Task: estimate the DFT-r2SCAN result for CrFe$_{4}$Pd [F$\bar{4}$3m, No. 216] (remark: without LO-TO splitting).
Answer: top zone-centre optical mode 402 1/cm

Q: What does LAK give for L12 Mn3Ge [Pm-3m]?
A: The density of states within about 0.2 eV of the Fermi energy is 1.014 states/eV per atom, the average Fermi velocity is 3.609 10⁵ m/s, the near-E$_{F}$ spin polarization is -63.93 % and the largest atomic spin magnetic moment is 3.905 μB.
Experimentally, it has an ordered moment of 0.87 μB (powder, for Mn, saturation magnetisation per Mn).

Task: estimate the DFT-PBEsol result for ZnRh$_{2}$ [Fd$\bar{3}$m, No. 227].
Answer: Hill-averaged Poisson ratio 0.384, longitudinal sound velocity v$_{l}$ (polycrystalline) 5.031 km s⁻¹, transverse wave speed c$_{T}$ in a polycrystalline solid 2.180 km s⁻¹ and Debye characteristic temperature from elastic data 298.0 K

Q: What does EAM (force field) give for W$_{5}$Fe [P4/mmm, No. 123]?
A: The elastic stiffness coefficient c$_{44}$ is 140.1 GPa, the Hill-averaged Poisson ratio is 0.283, the longitudinal sound velocity v$_{l}$ (polycrystalline) is 5.049 km s⁻¹, the transverse wave speed c$_{T}$ in a polycrystalline solid is 2.777 km s⁻¹ and the Debye characteristic temperature from elastic data is 372.1 K.

Q: What does DFT-PBEsol give for Pb$_{2}$AlTaO$_{6}$ [Pmm2, No. 25]?
A: The lowest zone-center optical phonon frequency (negative if imaginary) is 19.83 1/cm, the average high-frequency dielectric constant is 6.736 and the zero-frequency electronic refractive index (directional average) is 2.595.

Task: estimate the TASK result for Zn$_{7}$Se$_{5}$Te$_{2}$ [R3m, No. 160].
Answer: calculated band gap 1.89 eV

Q: What does PET-OMat-S (machine-learned potential) give for KRhTe$_{2}$ [P$\bar{3}$m1, No. 164]?
A: The bulk modulus is 42 GPa.

Task: estimate the DFT-HSE06 result for Cu$_{2}$ZnSnSe$_{3}$Te [Cm, No. 8] (biaxial ε$_{∥}$ = -1.2%, (001) plane) (remark: doubtful).
Answer: calculated lowest direct band-gap energy E$_{dir}$ 0.598 eV

Task: estimate the DFT-r2SCAN result for SnGe$_{2}$SiO$_{8}$ [Immm, No. 71].
Answer: hole effective mass (harmonic mean over directions) 1.351 m_e, G$_{VRH}$ 130.8 GPa, Hill-averaged Young's modulus 332.4 GPa, Hill-averaged Poisson ratio 0.271 and longitudinal sound velocity v$_{l}$ (polycrystalline) 8.316 km s⁻¹

Q: What does DFT-r2SCAN give for ScGaZnO$_{4}$ [R3m, No. 160]?
A: The a-axis length is 3.271 Å, the unit cell dimension c is 25.52 Å, the crystal density is 5.141 g/cm³, the average nearest-neighbor distance is 1.964 Å, the shortest Zn–neighbor distance in the first coordination shell is 1.955 Å and the largest Zn–ligand distance in the first coordination shell is 1.987 Å.

Q: What does r²SCAN+rVV10 give for Rb$_{2}$CrCl$_{4}$ [I4/mmm, No. 139]?
A: The average volume per atom is 28.0 Å3/atom.
In the lab, it shows a volume of 29.78 Å³/atom (diffraction).

Task: estimate the DFT (LDA) result for HfTiGe [Ima2, No. 46].
Answer: average volume per atom 16.9 Å3/atom